DFT results

Within DD-r2SCANH, CaAg₂Se₂ (P3̄m1, #164) is found to have a calculated smallest direct gap of 1.808 eV.
Within HSE, V₂Al (I4/mmm, #139) is found to have a bulk modulus of 166 GPa.
Sc3Au2Zn (P4/mmm) was studied in HSE, where its formation energy equals -0.71 eV/atom.
Ti5Si (R32) was studied in WC, where its calculated band gap equals 0.00 eV.
Within r²SCAN, Y₄Te₃S₄ (C2/m, #12) is found to have a volume of 27.9 Å³/atom.
wurtzite cadmium(II) oxide (P6₃mc, #186) was studied in SOGGA, where its calculated band gap equals 0.00 eV. In the lab, CdO (Fm-3m) shows a band gap of 0.84 eV (100 K, thermoreflectance).
Pb2Si5C (Cmm2) (on the lattice of Sn2Si5C) was studied in HSE, where its density of states within about 0.2 eV of the Fermi level equals 0.098 states/eV per atom.
Within GGA-PBEsol, Ca₄Zn (I4/mmm, #139) is found to have a formation energy of -0.08 eV/atom.
NiCuAl (Cmcm) was studied in HSE, where its lowest optical phonon at the zone centre (negative if imaginary) equals 77.76 cm⁻¹.
Mo₂S₂SeTe (Cm, #8) was studied in SG4, where its hole mass (harmonic mean over directions) equals 0.924 m_e.
Within r²SCAN, Ta₄CN (I4̄m2, #119) is found to have a resistivity times mean free path, ρλ (along c) of 18.54 10⁻¹⁶ Ω m².
Within HSE, CaCd₂ZnSe₄ (R3m, #160) (at p = 2 GPa) is found to have a calculated smallest direct gap of 1.835 eV.